Relaxed structures from a DFT study of Pb on C's site in Si2CN4 (Aea2)

They can include metastable forms and reference structures, such as a clean host or a free molecule. Learned potentials proposed many of the starting structures, and made any amorphous part.

A periodic cell (C11N48PbSi24, charge -2), relaxed in r2SCAN with forces of up to 0.15 eV/Å left:
84
Lattice="10.9346 0 0 5.4673 -6.963 -7.2743 5.4673 6.963 -7.2743" pbc="T T T"
C 16.414 -0.072 -14.337
N 14.008 -1.162 -11.794
N 19.292 -1.245 -11.82
C 19.044 -0.064 -11.812
N 18.829 1.123 -11.759
C 13.674 0.006 -11.705
N 13.406 1.165 -11.524
Si 13.115 -4.221 -9.75
Si 10.433 -2.857 -9.776
Si 14.106 3.995 -9.792
Si 7.685 -4.119 -9.681
Si 15.834 -2.877 -9.708
N 10.995 -1.258 -9.708
Si 11.385 2.787 -9.749
Si 16.857 2.784 -9.699
Si 8.66 4.137 -9.701
C 10.968 -0.052 -9.628
C 16.36 -0.05 -9.465
N 10.943 1.151 -9.511
N 16.131 -1.235 -9.434
N 16.606 1.127 -9.432
N 11.602 -3.863 -8.977
N 14.326 -3.277 -8.964
N 8.906 -3.09 -8.994
N 12.882 3.102 -8.957
N 7.433 3.194 -8.956
N 10.166 3.732 -8.95
N 15.599 3.687 -8.983
N 17.1 -3.758 -8.937
N 9.172 -0.855 -7.411
Si 11.435 -4.206 -7.296
Si 14.129 -2.865 -7.302
Si 8.863 -2.537 -7.338
Si 13.092 2.773 -7.291
Si 7.603 2.851 -7.276
Si 10.361 4.085 -7.28
Si 15.868 4.178 -7.303
Si 6.199 -3.752 -7.195
C 8.612 0.198 -7.216
N 13.558 -1.27 -7.137
C 13.534 -0.063 -7.103
N 5.635 5.632 -7.051
N 11.052 -5.834 -7.022
N 13.497 1.142 -7.015
N 8.094 1.258 -6.978
N 10.867 5.688 -7.047
Pb 15.686 -6.463 -6.833
N 10.25 -3.225 -6.554
N 6.055 2.993 -6.572
N 14.289 3.768 -6.557
N 12.959 -3.892 -6.533
N 15.647 -3.054 -6.548
N 7.49 -2.902 -6.461
N 11.556 3.075 -6.528
N 8.828 3.838 -6.532
N 6.596 -5.188 -6.411
Si 7.435 -4.29 -5.096
Si 10.284 -2.933 -4.857
Si 5.987 2.758 -4.893
Si 14.169 4.08 -4.884
Si 13.057 -4.203 -4.841
Si 4.83 -2.795 -4.847
Si 11.435 2.725 -4.843
Si 8.714 4.178 -4.847
N 10.631 -1.279 -4.57
C 10.876 -0.101 -4.595
N 11.123 1.085 -4.56
N 5.01 -1.145 -4.529
C 5.396 -0.007 -4.534
N 5.768 1.137 -4.46
N 8.795 -3.36 -4.167
N 11.545 -3.849 -4.11
N 6.064 -3.708 -4.099
N 3.322 -3.22 -4.103
N 12.945 3.138 -4.104
N 7.477 3.207 -4.127
N 4.735 3.672 -4.144
N 10.215 3.688 -4.101
N 8.223 -1.305 -2.313
C 8.126 -0.105 -2.333
N 8.036 1.105 -2.29
N 2.889 -1.178 -2.189
C 2.754 0.02 -2.195
N 2.654 1.223 -2.174

A periodic cell (C11N48PbSi24, charge -3, atomic moments summing to 0.6 μB), relaxed in r2SCAN with forces of up to 0.48 eV/Å left:
84
Lattice="10.9346 0 0 5.4673 -6.963 -7.2743 5.4673 6.963 -7.2743" pbc="T T T"
C 16.415 0.031 -14.343
Pb 10.896 0.114 -12.83
C 13.429 0.006 -12.079
N 13.723 1.233 -11.853
N 13.977 -1.112 -11.816
N 18.746 1.157 -11.752
C 19.021 -0.027 -11.64
N 19.254 -1.196 -11.465
Si 7.757 -4.011 -9.812
Si 11.462 2.817 -9.752
Si 13.21 -4.157 -9.725
Si 10.487 -2.806 -9.733
Si 15.941 -2.766 -9.725
Si 16.948 2.904 -9.689
Si 14.181 4.116 -9.687
Si 8.773 4.22 -9.75
C 10.915 0.026 -9.506
N 10.893 1.236 -9.504
N 10.919 -1.179 -9.427
N 16.163 -1.102 -9.425
C 16.387 0.081 -9.447
N 16.609 1.27 -9.388
N 11.706 -3.766 -8.952
N 17.218 -3.644 -9.011
N 14.44 -3.224 -8.967
N 8.984 -3.126 -8.963
N 12.988 3.062 -8.982
N 7.545 3.279 -8.973
N 10.29 3.855 -8.992
N 15.711 3.836 -8.927
N 5.768 -5.886 -7.421
Si 6.088 -4.3 -7.38
Si 11.499 -4.123 -7.283
Si 14.289 -2.938 -7.278
Si 8.782 -2.778 -7.295
N 12.855 0.82 -7.333
Si 13.051 2.522 -7.325
Si 7.725 2.901 -7.302
Si 10.452 4.173 -7.303
C 13.398 -0.244 -7.162
Si 15.679 3.902 -7.182
N 11.006 -5.728 -7.064
N 8.448 -1.123 -7.054
C 8.306 0.073 -7.108
N 8.174 1.273 -7.11
N 10.891 5.79 -7.035
N 13.907 -1.318 -6.945
N 7.577 -3.722 -6.556
N 15.798 -3.25 -6.565
N 11.623 3.162 -6.567
N 8.931 3.871 -6.552
N 13.031 -3.877 -6.524
N 10.32 -3.102 -6.531
N 14.407 2.967 -6.48
N 6.225 3.188 -6.544
N 15.209 5.266 -6.338
Si 14.39 4.27 -5.093
Si 7.746 -4.171 -4.897
Si 4.992 -2.855 -4.918
Si 6.082 2.818 -4.864
Si 11.558 2.914 -4.86
Si 8.777 4.256 -4.856
Si 13.14 -4.175 -4.825
Si 10.415 -2.742 -4.844
N 5.315 -1.208 -4.656
C 5.556 -0.025 -4.677
N 10.75 -1.103 -4.595
C 10.971 0.087 -4.6
N 5.808 1.153 -4.64
N 11.187 1.27 -4.556
N 13.069 3.312 -4.195
N 6.213 -3.77 -4.131
N 11.65 -3.678 -4.087
N 3.472 -3.211 -4.132
N 8.908 -3.122 -4.106
N 7.605 3.178 -4.121
N 4.857 3.731 -4.092
N 10.307 3.849 -4.129
N 2.726 1.3 -2.368
N 2.953 -1.104 -2.285
C 2.822 0.103 -2.336
N 8.203 -1.247 -2.163
C 8.147 -0.042 -2.195
N 8.036 1.159 -2.196

A periodic cell (C11N48PbSi24, charge -3, atomic moments summing to 0.6 μB), relaxed in r2SCAN with forces of up to 0.16 eV/Å left:
84
Lattice="10.9346 0 0 5.4673 -6.963 -7.2743 5.4673 6.963 -7.2743" pbc="T T T"
C 16.392 0.039 -14.289
C 13.67 0.045 -11.875
N 13.792 -1.155 -11.836
N 13.573 1.243 -11.817
C 19.08 0.023 -11.532
N 18.783 1.215 -11.518
N 19.333 -1.148 -11.437
Si 7.747 -4.001 -9.771
Si 13.172 -4.262 -9.697
Si 10.479 -2.818 -9.703
Si 15.906 -2.803 -9.661
Si 11.44 2.812 -9.723
Si 8.76 4.232 -9.71
C 10.898 0.014 -9.556
N 10.851 1.221 -9.602
Si 16.93 2.892 -9.648
Si 14.131 4.134 -9.63
N 10.935 -1.189 -9.458
N 16.101 -1.124 -9.384
C 16.365 0.054 -9.404
N 16.609 1.239 -9.363
N 17.193 -3.685 -8.965
N 11.683 -3.771 -8.906
N 14.412 -3.299 -8.931
N 8.968 -3.108 -8.927
N 12.967 3.004 -8.949
N 7.526 3.293 -8.941
N 10.269 3.837 -8.946
N 15.677 3.791 -8.893
Si 6.109 -4.323 -7.304
Si 14.256 -2.96 -7.253
Si 8.782 -2.752 -7.262
N 12.736 0.776 -7.294
Si 13.026 2.477 -7.286
Si 7.707 2.908 -7.275
Si 10.441 4.175 -7.267
Si 11.476 -4.115 -7.238
Si 15.642 3.813 -7.159
N 5.988 -5.944 -7.136
C 13.319 -0.274 -7.15
C 8.314 0.092 -7.085
N 8.204 1.292 -7.105
Pb 14.898 -6.606 -6.963
N 10.972 -5.717 -6.972
N 13.873 -1.33 -6.965
N 8.438 -1.106 -7.019
N 10.855 5.799 -6.985
N 13.003 -3.882 -6.462
N 7.579 -3.697 -6.509
N 15.768 -3.281 -6.537
N 10.305 -3.081 -6.49
N 6.212 3.171 -6.515
N 11.612 3.171 -6.525
N 8.913 3.878 -6.511
N 14.405 2.855 -6.424
N 15.148 5.185 -6.333
Si 14.375 4.266 -5.039
Si 7.703 -4.1 -4.855
Si 4.964 -2.847 -4.893
Si 13.125 -4.161 -4.756
Si 10.399 -2.73 -4.799
Si 6.056 2.805 -4.839
Si 11.534 2.93 -4.822
Si 8.75 4.194 -4.821
N 5.303 -1.212 -4.667
C 5.534 -0.028 -4.679
N 5.76 1.15 -4.657
N 10.733 -1.085 -4.552
C 10.944 0.106 -4.547
N 11.16 1.291 -4.492
N 6.185 -3.759 -4.099
N 3.451 -3.17 -4.097
N 8.909 -3.156 -4.058
N 7.567 3.188 -4.087
N 13.029 3.368 -4.145
N 4.829 3.707 -4.056
N 10.282 3.88 -4.089
N 11.623 -3.677 -4.043
N 7.844 1.057 -2.366
N 2.722 1.309 -2.358
C 2.824 0.114 -2.294
N 8.089 -1.284 -2.192
N 2.958 -1.09 -2.212
C 8.313 -0.053 -1.953

A periodic cell (C11N48PbSi24, charge -4), relaxed in r2SCAN with forces of up to 0.17 eV/Å left:
84
Lattice="10.9346 0 0 5.4673 -6.963 -7.2743 5.4673 6.963 -7.2743" pbc="T T T"
C 16.418 -0.047 -14.338
Pb 12.437 -0.268 -14.216
C 13.596 -0.052 -12.067
C 19.117 -0.044 -11.894
N 19.206 -1.244 -11.845
N 18.996 1.158 -11.848
N 13.598 1.159 -11.661
N 14.037 -1.164 -11.566
Si 10.415 -2.829 -9.759
Si 14.127 4.018 -9.794
Si 7.711 -4.176 -9.656
Si 13.108 -4.209 -9.744
Si 15.849 -2.858 -9.696
Si 11.394 2.816 -9.747
Si 16.888 2.808 -9.685
Si 8.685 4.284 -9.713
N 10.976 -1.232 -9.637
C 10.978 -0.026 -9.592
N 10.975 1.176 -9.484
N 16.196 -1.223 -9.367
C 16.422 -0.038 -9.422
N 16.692 1.138 -9.394
N 11.597 -3.834 -8.971
N 14.329 -3.268 -8.969
N 8.893 -3.038 -8.99
N 12.893 3.13 -8.957
N 7.455 3.278 -8.963
N 15.613 3.696 -8.976
N 17.092 -3.77 -8.943
N 10.178 3.75 -8.944
Si 11.43 -4.182 -7.292
Si 14.134 -2.877 -7.309
Si 8.838 -2.544 -7.326
N 9.061 -0.838 -7.319
Si 13.071 2.767 -7.296
Si 7.617 2.943 -7.288
Si 10.375 4.114 -7.282
Si 15.781 4.286 -7.297
Si 6.15 -3.835 -7.214
C 8.538 0.241 -7.174
N 13.555 -1.285 -7.137
C 13.501 -0.081 -7.125
N 13.423 1.12 -7.06
N 11.021 -5.807 -7.021
N 8.056 1.33 -6.985
N 10.915 5.71 -7.044
N 15.938 5.876 -7.006
N 10.26 -3.184 -6.55
N 15.641 -3.066 -6.56
N 6.096 3.2 -6.565
N 12.959 -3.885 -6.539
N 7.486 -3.01 -6.479
N 11.547 3.084 -6.521
N 14.278 3.695 -6.536
N 8.841 3.907 -6.516
N 6.444 -5.212 -6.353
Si 7.446 -4.355 -5.111
Si 4.865 -2.799 -4.864
Si 5.984 2.834 -4.906
Si 14.157 4.096 -4.881
Si 13.11 -4.185 -4.842
Si 10.312 -2.929 -4.842
Si 11.449 2.744 -4.825
Si 8.726 4.23 -4.798
N 5.194 -1.153 -4.655
C 5.424 0.023 -4.655
N 10.738 -1.286 -4.556
C 10.923 -0.096 -4.588
N 11.097 1.102 -4.578
N 5.673 1.203 -4.616
N 8.812 -3.299 -4.165
N 11.577 -3.875 -4.112
N 6.087 -3.719 -4.098
N 3.349 -3.166 -4.115
N 12.949 3.146 -4.091
N 7.491 3.184 -4.127
N 4.741 3.741 -4.136
N 10.229 3.701 -4.085
N 8.248 -1.284 -2.305
N 3.073 -1.049 -2.341
C 8.129 -0.09 -2.287
N 7.984 1.115 -2.239
N 2.773 1.248 -2.181
C 2.552 0.021 -1.814

A periodic cell (C11N48PbSi24, charge -4), relaxed in r2SCAN with forces of up to 0.28 eV/Å left:
84
Lattice="10.9346 0 0 5.4673 -6.963 -7.2743 5.4673 6.963 -7.2743" pbc="T T T"
C 16.412 -0.049 -14.342
C 19.53 0.037 -12.241
N 13.99 -1.151 -11.751
N 19.309 -1.179 -11.769
C 13.7 0.028 -11.659
N 18.908 1.082 -11.708
N 13.481 1.196 -11.472
Si 10.433 -2.845 -9.777
Si 14.141 3.999 -9.764
Si 13.114 -4.211 -9.747
Si 7.704 -4.087 -9.701
Si 15.858 -2.877 -9.687
N 10.998 -1.244 -9.671
Si 11.4 2.8 -9.727
Si 16.889 2.772 -9.695
Si 8.672 4.154 -9.701
C 10.969 -0.037 -9.61
N 10.97 1.164 -9.478
N 16.117 -1.23 -9.402
C 16.373 -0.049 -9.424
N 16.608 1.127 -9.353
N 11.618 -3.828 -8.963
N 14.347 -3.301 -8.959
N 8.929 -3.105 -8.965
N 15.634 3.688 -8.971
N 17.127 -3.757 -8.927
N 12.901 3.105 -8.942
N 7.454 3.214 -8.94
N 10.179 3.748 -8.933
N 9.14 -0.876 -7.374
Si 11.453 -4.181 -7.282
Si 14.142 -2.908 -7.29
Si 8.859 -2.565 -7.316
Si 13.099 2.764 -7.272
Si 7.622 2.873 -7.265
Si 10.372 4.107 -7.264
Si 15.873 4.169 -7.259
Si 6.182 -3.856 -7.18
N 13.592 -1.296 -7.162
C 8.64 0.208 -7.202
N 11.01 -5.81 -7.071
C 13.515 -0.093 -7.117
N 13.416 1.106 -7.021
N 8.204 1.306 -6.974
N 10.878 5.709 -7.036
Pb 15.517 -6.495 -6.923
N 5.586 5.583 -6.841
N 6.074 2.944 -6.574
N 12.963 -3.892 -6.522
N 10.264 -3.21 -6.528
N 15.66 -3.069 -6.534
N 7.484 -2.964 -6.46
N 11.558 3.089 -6.521
N 14.308 3.699 -6.545
N 8.835 3.88 -6.518
N 6.561 -5.233 -6.309
Si 7.44 -4.29 -5.072
Si 5.992 2.774 -4.888
Si 14.201 4.223 -4.891
Si 13.125 -4.318 -4.814
Si 10.332 -2.931 -4.827
Si 4.833 -2.798 -4.835
Si 11.47 2.764 -4.828
Si 8.724 4.197 -4.829
N 10.703 -1.265 -4.561
C 10.913 -0.078 -4.582
N 11.121 1.116 -4.551
N 5.046 -1.144 -4.532
C 5.426 -0.003 -4.54
N 5.799 1.138 -4.472
N 11.581 -3.867 -4.101
N 6.082 -3.68 -4.067
N 8.821 -3.318 -4.15
N 3.321 -3.173 -4.096
N 7.491 3.219 -4.123
N 12.975 3.171 -4.111
N 4.742 3.643 -4.118
N 10.229 3.712 -4.088
N 7.941 1.092 -2.355
N 8.253 -1.301 -2.268
C 8.112 -0.106 -2.33
C 2.766 0.039 -2.183
N 2.663 1.241 -2.197
N 2.91 -1.16 -2.141

A periodic cell (C11N48PbSi24, charge -2), relaxed in r2SCAN with forces of up to 0.13 eV/Å left:
84
Lattice="10.9346 0 0 5.4673 -6.963 -7.2743 5.4673 6.963 -7.2743" pbc="T T T"
C 16.419 -0.059 -14.331
Pb 21.225 0.478 -13.885
N 13.982 -1.17 -11.767
N 19.291 -1.248 -11.792
C 19.015 -0.072 -11.782
C 13.688 0.009 -11.682
N 18.767 1.107 -11.723
N 13.443 1.174 -11.506
Si 10.448 -2.852 -9.767
Si 14.125 3.999 -9.782
Si 13.132 -4.223 -9.735
Si 7.704 -4.122 -9.675
Si 15.853 -2.872 -9.694
N 11.008 -1.252 -9.698
Si 11.404 2.79 -9.74
Si 16.875 2.785 -9.692
Si 8.678 4.134 -9.699
C 10.983 -0.046 -9.617
N 10.96 1.156 -9.502
N 16.146 -1.231 -9.413
C 16.378 -0.046 -9.448
N 16.626 1.13 -9.417
N 11.618 -3.856 -8.97
N 14.342 -3.273 -8.954
N 8.922 -3.087 -8.986
N 15.613 3.677 -8.976
N 17.12 -3.757 -8.93
N 12.9 3.106 -8.95
N 7.451 3.196 -8.947
N 10.185 3.738 -8.943
N 9.183 -0.837 -7.421
Si 11.445 -4.197 -7.289
Si 14.15 -2.872 -7.29
Si 8.877 -2.518 -7.333
Si 13.113 2.779 -7.283
Si 7.622 2.865 -7.265
Si 10.381 4.096 -7.273
Si 15.886 4.188 -7.308
Si 6.235 -3.75 -7.19
C 8.624 0.214 -7.21
N 13.602 -1.269 -7.11
C 13.563 -0.061 -7.086
N 5.66 5.652 -7.145
N 11.039 -5.82 -7.017
N 13.51 1.144 -7.008
N 8.109 1.272 -6.957
N 10.888 5.699 -7.04
N 6.077 3.019 -6.559
N 12.974 -3.898 -6.524
N 10.268 -3.203 -6.549
N 15.668 -3.087 -6.541
N 7.502 -2.867 -6.455
N 11.577 3.087 -6.52
N 14.309 3.778 -6.548
N 8.849 3.851 -6.521
N 6.683 -5.177 -6.415
Si 7.474 -4.275 -5.085
Si 10.304 -2.915 -4.851
Si 6.001 2.758 -4.885
Si 14.184 4.082 -4.872
Si 13.064 -4.211 -4.83
Si 4.85 -2.81 -4.844
Si 11.449 2.737 -4.836
Si 8.727 4.178 -4.833
N 10.655 -1.265 -4.563
C 10.884 -0.084 -4.587
N 11.111 1.105 -4.552
N 5.033 -1.156 -4.545
C 5.403 -0.013 -4.543
N 5.755 1.137 -4.464
N 8.814 -3.341 -4.162
N 11.558 -3.834 -4.101
N 6.086 -3.717 -4.095
N 3.345 -3.241 -4.097
N 12.964 3.132 -4.098
N 7.498 3.187 -4.117
N 4.756 3.685 -4.137
N 10.235 3.709 -4.091
N 8.245 -1.303 -2.297
C 8.146 -0.104 -2.3
N 2.913 -1.179 -2.204
C 2.775 0.019 -2.2
N 8.048 1.105 -2.242
N 2.678 1.222 -2.174

A periodic cell (C23N96PbSi48), relaxed in r2SCAN with forces of up to 0.21 eV/Å left:
168
Lattice="0 -13.9259 0 0 0 -14.5487 10.9346 -6.963 -7.2743" pbc="T T T"
N 10.226 -16.66 -21.056
Si 7.657 -18.078 -19.379
Si 8.8 -9.782 -19.432
Si 10.353 -16.647 -19.341
N 8.496 -8.126 -19.268
C 8.231 -6.952 -19.181
N 7.973 -5.782 -19.052
N 10.711 -15.106 -18.764
N 7.534 -10.689 -18.663
N 10.293 -10.17 -18.665
N 8.852 -17.097 -18.627
Si 8.695 -16.745 -16.952
Si 7.693 -11.095 -16.996
Si 4.933 -9.805 -16.978
Si 10.435 -9.795 -16.988
Si 5.982 -4.158 -16.965
N 8.052 -12.733 -16.77
N 8.288 -15.13 -16.65
C 8.171 -13.933 -16.738
N 5.227 -8.165 -16.696
N 10.783 -8.159 -16.739
C 5.42 -6.974 -16.734
N 5.606 -5.783 -16.712
N 7.497 -17.74 -16.213
N 10.218 -17.107 -16.217
N 6.183 -10.738 -16.232
N 3.44 -10.247 -16.227
N 8.92 -10.152 -16.229
N 4.785 -3.169 -16.208
Si 6.023 -11.116 -14.558
Si 3.26 -9.819 -14.565
Si 8.759 -9.787 -14.554
Si 7.652 -18.085 -14.539
Si 4.928 -16.75 -14.527
Si 10.383 -16.745 -14.546
Si 0.401 -10.824 -14.534
N 2.942 -5.781 -14.452
Si 2.275 -4.228 -14.546
N 2.89 -8.189 -14.356
C 2.903 -6.986 -14.426
N 10.765 -15.121 -14.284
C 5.489 -13.939 -14.309
N 5.682 -12.75 -14.313
N 8.393 -8.16 -14.295
C 8.212 -6.969 -14.306
N 8.034 -5.778 -14.254
N 5.295 -15.127 -14.248
N 0.562 -1.766 -14.19
N 6.143 -17.725 -13.786
N 8.867 -17.104 -13.804
N 1.982 -10.705 -13.82
N 7.531 -10.737 -13.796
N 4.769 -10.189 -13.809
N 10.269 -10.142 -13.792
N 0.709 -4.23 -13.782
N 3.413 -3.177 -13.774
Si 2.135 -11.108 -12.158
Si 8.695 -16.73 -12.137
Si 7.69 -11.084 -12.114
Si 4.913 -9.813 -12.136
Si 10.438 -9.786 -12.119
Si 0.582 -4.243 -12.066
Si 5.99 -4.167 -12.113
Si 3.278 -2.811 -12.105
N 2.437 -12.764 -11.995
N 8.27 -15.107 -11.912
C 2.703 -13.938 -11.907
C 8.193 -13.904 -11.894
N 5.261 -8.179 -11.875
C 5.44 -6.985 -11.895
N 5.617 -5.793 -11.853
N 2.962 -15.108 -11.777
N 8.118 -12.699 -11.818
N 10.876 -8.17 -11.845
C 0 -6.963 -11.547
N 0.224 -5.783 -11.489
N 7.509 -17.724 -11.368
N 10.22 -17.069 -11.392
N 0.642 -10.72 -11.391
N 6.159 -10.746 -11.383
N 3.401 -10.202 -11.389
N 8.901 -10.082 -11.37
N 2.083 -3.792 -11.353
N 4.794 -3.184 -11.36
Si 7.652 -18.09 -9.692
Si 4.952 -16.733 -9.691
Si 10.324 -16.679 -9.723
Si 0.5 -11.094 -9.715
Si 6 -11.085 -9.704
Si 3.241 -9.795 -9.722
Si 8.806 -9.796 -9.672
Si 2.24 -4.145 -9.678
N 10.434 -15.02 -9.474
C 5.515 -13.917 -9.459
N 0.152 -12.731 -9.467
N 2.881 -8.158 -9.497
C 2.764 -6.957 -9.464
N 7.947 -5.837 -9.501
C 0 -0.001 -9.496
N 5.329 -15.107 -9.439
N 5.707 -12.725 -9.421
C 8.303 -6.981 -9.441
N 2.648 -5.76 -9.377
N 8.74 -8.113 -9.285
N 2.015 -10.738 -8.955
N 7.493 -10.643 -8.952
N 4.752 -10.152 -8.957
N 6.15 -17.721 -8.934
N 8.863 -17.142 -8.932
N 10.252 -10.365 -8.944
N 0.717 -3.784 -8.943
N 3.438 -3.15 -8.939
Si 8.661 -16.662 -7.272
Si 2.176 -11.104 -7.28
Si 7.675 -11.071 -7.29
Si 10.534 -10.066 -7.26
Si 4.911 -9.773 -7.283
Si 0.552 -4.146 -7.272
Si 6.008 -4.138 -7.253
Si 3.282 -2.805 -7.265
N 7.994 -15.109 -7.179
C 8.032 -13.904 -7.152
N 8.044 -12.701 -7.08
N 2.9 -15.112 -6.978
C 2.722 -13.922 -7.032
N 2.542 -12.731 -7.022
N 5.25 -8.139 -7.039
C 0 -6.964 -7.04
C 5.445 -6.949 -7.035
N 0.17 -5.771 -7.009
N 5.642 -5.762 -6.973
N 10.373 -19.125 -6.916
N 7.522 -17.712 -6.5
N 0.666 -10.75 -6.517
N 6.166 -10.699 -6.534
N 3.404 -10.153 -6.521
N 8.953 -10.185 -6.545
N 2.068 -3.786 -6.53
N 4.792 -3.165 -6.512
Si 6.021 -11.078 -4.862
Si 2.24 -4.16 -4.862
Si 4.944 -16.725 -4.838
Si 0.497 -11.106 -4.844
Si 3.244 -9.806 -4.839
N 5.317 -15.097 -4.579
C 5.494 -13.906 -4.621
N 0.06 -12.722 -4.572
N 5.671 -12.712 -4.602
C 2.742 -6.986 -4.62
N 2.665 -5.783 -4.638
C 0.001 -0.001 -4.609
N 2.817 -8.191 -4.545
N 6.141 -17.707 -4.086
N 2.034 -10.808 -4.095
N 4.776 -10.145 -4.11
N 0.715 -3.822 -4.117
N 3.426 -3.166 -4.093
Si 2.128 -11.096 -2.397
Si 0.611 -4.21 -2.447
Si 3.284 -2.801 -2.417
N 2.987 -15.054 -2.226
C 2.632 -13.91 -2.167
C 0 -6.963 -2.225
N 0.501 -5.87 -2.199
N 2.195 -12.778 -2.01
N 0.682 -10.526 -1.67
N 2.072 -3.749 -1.657
Pb 0.001 -0.001 -0.228

A periodic cell (C23N96PbSi48, charge +2, atomic moments summing to 1.3 μB), relaxed in r2SCAN with forces of up to 0.13 eV/Å left:
168
Lattice="0 -13.9259 0 0 0 -14.5487 10.9346 -6.963 -7.2743" pbc="T T T"
N 10.236 -17.182 -21.08
Si 7.652 -18.106 -19.391
Si 10.38 -16.781 -19.406
Si 8.731 -9.816 -19.413
N 8.472 -8.163 -19.267
N 10.774 -15.148 -19.216
C 8.227 -6.984 -19.199
N 7.998 -5.806 -19.084
N 8.874 -17.125 -18.658
N 7.486 -10.723 -18.653
N 10.218 -10.229 -18.627
Si 8.712 -16.739 -16.985
Si 7.655 -11.095 -16.979
Si 4.931 -9.76 -16.995
Si 10.386 -9.79 -16.968
Si 5.984 -4.139 -16.973
C 8.181 -13.917 -16.767
N 10.768 -8.162 -16.766
C 10.914 -6.966 -16.763
N 8.341 -15.112 -16.747
N 8.019 -12.723 -16.73
N 5.281 -8.136 -16.721
C 5.428 -6.94 -16.731
N 5.564 -5.743 -16.671
N 7.494 -17.7 -16.227
N 10.229 -17.092 -16.239
N 6.141 -10.725 -16.235
N 3.413 -10.137 -16.232
N 8.873 -10.132 -16.222
N 4.764 -3.14 -16.227
Si 7.663 -18.063 -14.555
Si 4.959 -16.71 -14.556
Si 10.385 -16.73 -14.562
Si 0.558 -11.091 -14.564
Si 5.993 -11.061 -14.561
Si 3.268 -9.778 -14.558
Si 2.285 -4.16 -14.577
Si 8.726 -9.766 -14.546
N 0.251 -12.84 -14.402
N 5.253 -15.072 -14.293
N 10.77 -15.111 -14.29
Pb 2.013 -14.513 -14.327
C 5.456 -13.88 -14.322
C 10.928 -13.917 -14.31
N 5.585 -12.687 -14.287
N 2.833 -8.157 -14.29
N 8.345 -8.146 -14.28
C 2.714 -6.963 -14.297
C 8.183 -6.952 -14.31
N 8.018 -5.758 -14.277
N 2.58 -5.759 -14.237
N 6.142 -17.686 -13.803
N 8.87 -17.085 -13.809
N 2.066 -10.778 -13.791
N 7.504 -10.742 -13.811
N 4.774 -10.099 -13.808
N 10.243 -10.124 -13.798
N 0.757 -3.716 -13.756
N 3.403 -3.091 -13.794
N 0.507 -2.116 -13.807
Si 8.721 -16.742 -12.129
Si 2.203 -11.07 -12.091
Si 7.653 -11.112 -12.139
Si 4.935 -9.754 -12.127
Si 10.389 -9.772 -12.122
Si 6.005 -4.144 -12.129
Si 3.292 -2.824 -12.067
C 0.024 -7 -11.989
N 0.219 -5.808 -12.019
Si 0.544 -4.175 -12.045
C 8.194 -13.926 -11.882
N 8.036 -12.731 -11.859
C 5.467 -6.95 -11.891
N 5.597 -5.753 -11.879
N 2.945 -15.095 -11.781
N 8.351 -15.121 -11.84
N 2.603 -12.706 -11.76
N 10.78 -8.157 -11.827
N 5.331 -8.145 -11.844
C 2.803 -13.891 -11.711
N 7.513 -17.726 -11.381
N 10.235 -17.115 -11.387
N 0.672 -10.766 -11.381
N 6.129 -10.759 -11.399
N 3.41 -10.093 -11.381
N 8.859 -10.126 -11.39
N 4.797 -3.176 -11.362
N 2.055 -3.77 -11.347
Si 7.662 -18.115 -9.713
Si 4.959 -16.751 -9.678
Si 10.393 -16.787 -9.714
Si 0.508 -11.112 -9.695
Si 5.958 -11.117 -9.727
Si 3.246 -9.761 -9.694
Si 8.691 -9.813 -9.717
Si 2.211 -4.133 -9.66
C 5.461 -13.934 -9.463
N 5.572 -12.734 -9.452
N 8.005 -5.828 -9.487
N 10.806 -15.177 -9.401
N 5.342 -15.132 -9.419
N 0.134 -12.735 -9.44
N 2.867 -8.145 -9.412
C 8.225 -7.009 -9.433
C 2.725 -6.95 -9.444
N 2.579 -5.754 -9.421
N 8.464 -8.19 -9.311
N 8.896 -17.171 -8.956
N 2.03 -10.751 -8.969
N 7.473 -10.778 -8.972
N 10.209 -10.256 -8.986
N 4.763 -10.132 -8.967
N 6.16 -17.741 -8.946
N 0.681 -3.782 -8.947
N 3.43 -3.156 -8.945
Si 8.716 -16.807 -7.287
Si 7.581 -11.189 -7.307
Si 2.186 -11.1 -7.29
Si 10.272 -9.974 -7.337
Si 4.919 -9.781 -7.291
Si 5.986 -4.169 -7.269
Si 0.521 -4.138 -7.27
Si 3.269 -2.797 -7.268
C 8.169 -13.995 -7.07
N 7.966 -12.807 -7.06
N 8.383 -15.179 -7.022
N 2.898 -15.103 -6.991
C 2.736 -13.91 -7.031
N 2.576 -12.716 -7.008
N 5.325 -8.173 -7.002
C 5.451 -6.975 -7.032
N 0.151 -5.759 -6.995
N 5.579 -5.777 -6.998
N 0.663 -10.753 -6.552
N 3.396 -10.114 -6.554
N 7.508 -17.763 -6.523
N 6.106 -10.784 -6.539
N 8.829 -10.252 -6.541
N 2.043 -3.774 -6.538
N 4.789 -3.163 -6.531
Si 4.942 -16.737 -4.857
Si 0.518 -11.104 -4.879
Si 5.974 -11.108 -4.855
Si 3.258 -9.748 -4.885
Si 2.196 -4.143 -4.873
C 0.011 -13.926 -4.603
C 5.462 -13.926 -4.591
N 0.193 -12.734 -4.574
N 5.631 -12.734 -4.577
N 2.914 -8.13 -4.593
C 2.744 -6.94 -4.617
N 2.578 -5.748 -4.568
N 5.284 -15.119 -4.528
N 6.143 -17.716 -4.099
N 2.024 -10.692 -4.138
N 4.756 -10.139 -4.114
N 0.677 -3.799 -4.11
N 3.414 -3.172 -4.123
Si 2.22 -11.067 -2.492
Si 0.546 -4.207 -2.456
Si 3.265 -2.83 -2.467
C 2.781 -13.909 -2.431
N 2.692 -12.717 -2.395
N 2.798 -15.116 -2.214
C 0.056 -7.024 -2.168
N 0.255 -5.833 -2.131
N 0.703 -10.804 -1.699
N 2.046 -3.771 -1.676
